First-principles data

1. Na₃PO₄ in No. 121, keeping the Na₃VO₄ lattice: GGA-PBE theoretical energy band gap 3.39 eV
2. ScBN₂ in No. 8, (001) in-plane biaxial strain of -1%: GGA-PBE distance from B to its farthest first-shell neighbor 1.701 Å, (001) out-of-plane strain 0.803 %
3. HfP in No. 225: PET-OMat-S (machine-learned potential) atomic volume 17.9 A^3/atom
4. ordered Sc₂Hf₀.₅Zr₀.₅SiO₇ in No. 8: HSEsol theoretical E_g^dir 6.678 eV
5. LuCrO₃ in No. 62, (001) in-plane biaxial strain of +3%: r²SCAN (remark: not the ground state) highest spin magnetic moment among all atomic sites 2.400 μ_B [measured: unstrained LuCrO3 (Pnma): ordered moment 2.51 μB (for Cr, 4.2 K)]
6. wurtzite AlP in No. 186, [11-20], [0001] shear strain component = +3.38%: GGA-PBEsol lowest q = 0 optical phonon frequency ν_opt (minus sign if imaginary) 97.83 cm^-1, direction-averaged optical dielectric constant 8.428, polarization-averaged long-wavelength refractive index 2.903 [measured: unstrained AlP (F-43m): electronic permittivity 7.54; unstrained AlP (zincblende, F-43m): refractive index 3 (300 K)]
7. β-tridymite SiO2 in P63/mmc, at 4 GPa: r²SCAN a 5.194 Å, lattice constant c 8.472 Å, density ρ 2.016 g/cm³, average nearest-neighbour interatomic distance 1.590 Å, shortest O–X distance (X in the first shell) 1.590 Å, distance from O to its farthest first-shell neighbor 1.590 Å [measured: SiO2 (high tridymite, P63/mmc) at ambient pressure: density 2.2 g/cm³ (high-temperature form); SiO2 (α-tridymite, P63/mmc) at ambient pressure: a = 5.01, c = 8.18 Å (hexagonal cell)]
8. Cd₂HgS₂Se in No. 156, (0001)-plane biaxial strain: +1.6%, cell clamped out of plane: PBE+D3(BJ) (remark: without LO-TO splitting) highest optical phonon frequency at Γ 276 cm^-1
9. ordered Ge₁.₅Si₁.₅N₄ in No. 6, ε = -2.25% along [010], all other strain components zero: HSE06@PBE theoretical E_g^dir 5.061 eV
10. Na₂Si₂O₅ in No. 123: LDA atomic volume 9.4 A^3/atom [measured: Na2Si2O5 (P21/c): volume 13.64 Å³/atom (diffraction)]
11. alpha-Ca: PET-MAD-S 1.6 (machine-learned potential) longitudinal wave velocity of the polycrystalline aggregate 4.561 km/s, transverse acoustic velocity v_T in polycrystalline form 2.647 km/s, θ_D from elastic constants 249.3 K [measured: longitudinal speed of sound 4180 m/s (fcc (A1), 348 K), transverse speed of sound 2.49 km/s, Debye temperature 229 K (calorimetric, low-temperature limit)]
12. ordered W₀.₅Mo₀.₅S₂ in No. 187, (0001) in-plane biaxial strain of +3%: LDA+SOC effective mass of electrons 0.60 m0
13. ordered EuSe₀.₅Te₀.₅ in No. 166, (0001)-plane biaxial strain: +1.6%, cell clamped out of plane: GGA-PBE theoretical energy band gap 0.00 eV
14. ordered Ga₀.₅Al₀.₅N in No. 156, keeping the InAlN₂ lattice: SevenNet-0 (machine-learned potential) (remark: without LO-TO splitting) highest optical phonon frequency at Γ 561 cm^-1
15. Sc₂O₃ in No. 167, +1% uniaxial strain parallel to [0001]: rigid-ion Morse (force field) atomic volume 11.8 A^3/atom [measured: unstrained Sc2O3 (Ia-3): volume 11.89 Å³/atom (296 K, diffraction)]
16. cubic perovskite CaCoO₃, under an applied pressure of 4 GPa: GGA-PBEsol atomic volume 10.0 A^3/atom
17. ZrCoP in No. 189: SevenNet-l3i5 (machine-learned potential) atomic volume 14.3 A^3/atom
18. C7Si in P3m1: r²SCAN ΔH_f 0.34 eV atom⁻¹
19. ordered Hf₀.₅Zr₀.₂₅Ti₀.₂₅O₂ in No. 65: GGA-PBEsol atomic volume 11.9 A^3/atom
20. ordered Sn₀.₅Ge₀.₅TiO₄ in No. 47, -0.8% uniaxial strain parallel to [001]: GGA-PBEsol theoretical E_g^dir 1.372 eV
21. ordered Hf₀.₂₅Zr₀.₇₅O₂ in No. 115, [110], [001] shear strain component = +3.6%: GGA-PBEsol effective mass of electrons 0.82 m0
22. Co₂ZrSi₂ in No. 139, [100], [001] shear strain component = +1.5%: LDA near-Fermi-level density of states (DOS, window half-width ≈ 0.2 eV) 0.519 states/eV per atom
23. wurtzite InP in P63mc: HSE03 theoretical energy band gap 1.40 eV [measured: InP (P63mc): band gap 1.42 eV (nanostructure, 300 K, photoluminescence)]
24. SnWO₅ in No. 6, [001], [010] shear strain component = +1.5%: HSE06@PBE (remark: doubtful: the cells may differ in a second way, such as a distortion that only some of them made, so their differences needn't come from the stated change) theoretical E_g^dir 2.972 eV